First-principles data

compound  symmetry  measured  functional  volume [Å³/atom]
Bi$_{2}$OY$_{2}$  C2/m, monoclinic  -  r2SCAN+rVV10  25.5
CGaTi$_{3}$  Pm$\bar{3}$m, cubic  -  r2SCAN meta-GGA  14.2
perovskite O$_{3}$ScV  -  -  r2SCAN+U  10.3
Tb6RhCd5  Immm  -  r2SCAN meta-GGA  24.9
GeTeZr  P4/nmm, tetragonal  volume = 21.42 Å³/atom (diffraction)  rev-vdW-DF2  21.7
Bi$_{4}$Sr$_{3}$Zn$_{2}$  C2/m, monoclinic  -  r2SCAN+rVV10  31.2
AsCoNa  P4/nmm, tetragonal  -  r2SCAN+rVV10  17.1
K2Cd3SnP4  Cm  -  HSEsol  25.2
tetragonal dysprosium orthoniobate  -  -  r2SCAN meta-GGA  12.3
cadmium thioindate  Fd$\bar{3}$m, cubic  volume = 22.48 Å³/atom (diffraction)  r2SCAN meta-GGA  23.2
AsSe$_{2}$  C2, monoclinic  -  r2SCAN+rVV10  26.5
Cs2Te2  Pbam  -  r2SCAN meta-GGA  45.9
Ge2Te3  P-3m1  -  optB86b-vdW  27.4
Dy2(CN2)NCl  Cmmm  -  r2SCAN+rVV10  15.4
B$_{3}$TaV  Cmcm, orthorhombic  -  r2SCAN meta-GGA  9.2
Hf3TiO8  Fmm2  -  r2SCAN meta-GGA  10.9
Ga$_{3}$Sc$_{3}$Zn  C2/m, monoclinic  -  r2SCAN meta-GGA  18.8
AlCTa$_{3}$  Pm$\bar{3}$m, cubic  -  r2SCAN meta-GGA  15.6
In$_{6}$Sn  R$\bar{3}$, rhombohedral  -  r2SCAN meta-GGA  26.9
HfN$_{4}$Ti$_{2}$  Pnma, orthorhombic  -  r2SCAN meta-GGA  10.2
chalcopyrite copper aluminium disulphide  I$\bar{4}$2d, tetragonal  volume = 18.38 Å³/atom (diffraction)  DFT-LDA  17.6
Sc$_{3}$Tc  P6$_{3}$/mmc, hexagonal  -  r2SCAN+rVV10  19.8
β-Ge3N4  P63/m  -  r2SCAN meta-GGA  12.3
As$_{3}$Mo$_{2}$P  Cm, monoclinic  -  r2SCAN meta-GGA  16.3
Al$_{5}$Sb$_{3}$Te$_{3}$  Pmm2, orthorhombic  -  r2SCAN+rVV10  30.6
stannic sulfide  I$\bar{4}$2d, tetragonal  -  r2SCAN meta-GGA  29.0
InAl2N3  Cmc21  -  r2SCAN meta-GGA  11.8
AsCa$_{2}$NZn  P2$_{1}$/m, monoclinic  -  HSE06 hybrid DFT  19.8
TbMgPd  P-62m  -  r2SCAN meta-GGA  21.6
SrTiTeO6  P312  -  r2SCAN meta-GGA  13.9
AgC$_{2}$O$_{2}$  P2$_{1}$/c, monoclinic  -  r2SCAN+rVV10  11.8
O$_{4}$VZr  C2/c, monoclinic  -  r2SCAN+U  10.4